Computed values

| compound | system | theory | remark | result | measured |
|---|---|---|---|---|---|
| NaCl-type MgO with 2 Be substituted for Mg per 16 formula units | one quasi-random cell, (001) film clamped to the lattice of VN, space group P1, pseudocubic axes a ≤ b | DFT-LDA | not checked against measurements | lattice parameter a 4.042 Å; lattice parameter b 4.050 Å; c-axis length 4.195 Å; V/Z 17.17 Å3; maximum deviation of the cell angles from 90° 0.4 degrees | - |
| Pca2₁ Hf0.5Zr0.5O2 with 3.12% Al on cation sites and 1.56% F on anion sites | zero pressure, one Zr16Hf15AlO63F SQS | GGA-PBEsol | not checked against measurements | lattice parameter a 5.247 Å; lattice constant b 5.024 Å; unit-cell parameter c 5.054 Å | - |
| wurtzite-type ZnO with sodium substituted on 8.33% and yttrium on 8.33% of the cation sites | zero pressure, one Zn40Na4Y4O48 SQS | DFT-LDA | not checked against measurements | lattice parameter a 3.269 Å; unit-cell parameter c 5.156 Å | - |
| MnP-type PdSi | short axis b, intermediate axis a, long axis c | r2SCAN meta-GGA | - | lattice parameter a 5.584 Å; lattice parameter b 3.447 Å; c-axis length 6.134 Å | a = 5.617, b = 3.391, c = 6.153 Å (diffraction, on the paper's own axes) |